compound & space group & system & measured & theory & remark & result \\
\hline
hexagonal CsTaF3 & P6_3/mmc, hexagonal & - & - & r2SCAN & doubtful: differences from other cells or methods may come from unequal k-meshes, smearings or other settings & density of states within about 0.2 eV of the Fermi level 0.039 states/eV per atom \\
rhombohedral Hf2TaCo9 & R-3m, rhombohedral & - & - & r2SCAN & - & density of states within about 0.4 eV of the Fermi level 1.313 states/eV per atom \\
NiPdZn10 & Imm2 & - & - & r2SCAN & - & density of states within about 0.4 eV of the Fermi level 0.274 states/eV per atom \\
orthorhombic-I hafnium dioxide & Pbca, orthorhombic & - & - & PBEsol & - & hole mass (harmonic mean over directions) 2.102 m_e \\
hexagonal YSn2 & P6/mmm, hexagonal & - & - & HSE06 & - & calculated band gap 0.00 eV \\
cubic AlMo2Mn & F-43m, cubic & - & - & PET-OMat-S (machine-learned potential) & not the ground state & longitudinal speed of sound in a polycrystal 5.656 km/s; transverse speed of sound in a polycrystal 2.991 km/s; elastic Debye temperature 407.4 K \\
tetragonal AgCu2SbSe4 & I-42m, tetragonal & - & - & PBEsol+D3(BJ) & doubtful: it includes the strain energy of another functional's geometry & formation energy -0.02 eV/atom \\
orthorhombic BaZn2Si2O7 & Cmcm, orthorhombic & +4.5% [100]/[001] shear strain & - & PBEsol & - & onset of strong absorption (10 per μm) 5.118 eV; reflectance at 589 nm 8.374 %; refractive index at 589 nm 1.814; extinction coefficient at 589 nm 0.000; refractive index at 193 nm 2.082; extinction coefficient at 193 nm 0.336 \\
rhombohedral CaPbC2O6 & R-3, rhombohedral & - & - & MACE-MPA-0 (machine-learned potential) & - & lowest optical phonon at the zone centre (negative if imaginary) 45.23 cm⁻¹ \\
cubic Pd7Si & Fm-3m, cubic & - & - & r2SCAN & - & volume 14.6 Å³/atom \\
cubic Ni2AuIn & Fm-3m, cubic & - & - & PBEsol & - & volume 14.1 Å³/atom \\
Hf3Pb & Pm-3m & - & - & r2SCAN & - & reflectance at 589 nm 45.24 %; refractive index at 589 nm 2.242; extinction coefficient at 589 nm 2.422; refractive index at 193 nm 1.603; extinction coefficient at 193 nm 2.698 \\
NaCl-type gallium(II) telluride & - & - & GaTe (C2/m): volume 29.94 Å³/atom (diffraction) & PBEsol & - & volume 24.4 Å³/atom \\
rhombohedral In7NAs3P3 & R3m, rhombohedral & - & - & r2SCAN & - & density 5.313 g/cm³; mean distance to the nearest neighbour 2.498 Å; lattice constant a 4.151 Å; lattice constant c 71.32 Å; mean distance from the P site to its 4 nearest neighbours 2.549 Å \\
rhombohedral Ga3AlNP3 & R3m, rhombohedral & - & - & LDA & doubtful: it includes the strain energy of another functional's geometry & formation energy -0.36 eV/atom \\
trigonal W5MoN6 & P3m1, trigonal & -2% biaxial strain parallel to (0001) & - & r2SCAN+SOC & - & calculated band gap 0.00 eV \\
trigonal TaTi2Si2C5 & P3m1, trigonal & - & - & WC & - & formation energy -0.07 eV/atom \\
tetragonal copper cadmium germanium selenide & - & -4.5% biaxial strain parallel to (100) & - & PET-OMat-S+D3(BJ) (machine-learned potential) & - & volume 22.1 Å³/atom \\
orthorhombic CaAuZn & Pnma, orthorhombic & - & - & r2SCAN & - & volume 21.1 Å³/atom \\
Pb2ZrSnO6 & Pmm2 & - & - & GW (G₀W₀@PBEsol) & - & calculated band gap 3.57 eV \\
tetragonal Ca3Ga & P4/mmm, tetragonal & - & - & LDA & - & bulk modulus 28 GPa \\
L12 PdCu3 & - & uniaxially strained by -1% along [111] & unstrained PdCu3 (Pm-3m): volume 12.56 Å³/atom (diffraction) & PET-OMat-S (machine-learned potential) & - & volume 12.7 Å³/atom \\
rhombohedral MgCdZn2O4 & R3m, rhombohedral & - & - & r2SCAN & - & lattice constant a 3.291 Å; lattice constant c 32.94 Å; density 5.344 g/cm³; mean distance to the nearest neighbour 1.986 Å; shortest distance from Mg to its first shell of neighbours 1.960 Å; longest distance from Mg to its first shell of neighbours 1.992 Å \\
Pd6Mg2B & Fm-3m & - & - & PBEsol & - & lowest optical phonon at the zone centre (negative if imaginary) 61.20 cm⁻¹ \\
Pd5Cu3 & P4/mmm & - & - & HSE06 & - & calculated band gap 0.00 eV \\
monoclinic C6H4S4 & P2_1/c, monoclinic & 6 GPa & - & rVV10 & without LO-TO splitting & highest zone-center phonon 3181 cm-1 \\
monoclinic Cd2HgZnS4 & Pm, monoclinic & - & - & LDA & - & volume 22.9 Å³/atom \\
La4CoBi2 & P21/m & - & - & PBEsol & - & lowest optical phonon at the zone centre (negative if imaginary) 26.45 cm⁻¹ \\
cubic Kr (krypton) & Fm-3m, cubic & - & Kr (solid, Fm-3m): band gap 11.6 eV (single crystal) & HSEsol & - & calculated band gap 8.62 eV \\
beta-tridymite silicon dioxide & P6_3/mmc, hexagonal & +2.4% [1-100]/[0001] shear strain & unstrained SiO2 (amorphous, fused silica): band gap 9.0 eV (298 K) & DSH & - & calculated band gap 10.55 eV \\
tetragonal Sr2MgPd4Sb3 & P-4m2, tetragonal & - & - & v2-sregTM & - & density of states within about 0.2 eV of the Fermi level 0.414 states/eV per atom \\
cubic Ba2MoWO6 & Fm-3m, cubic & - & - & r2SCAN & - & elastic constant C44 79.59 GPa; largest spin moment on one atom 1.932 μB; Poisson's ratio (Hill average) 0.278; longitudinal speed of sound in a polycrystal 6.133 km/s; transverse speed of sound in a polycrystal 3.400 km/s; elastic Debye temperature 473.0 K \\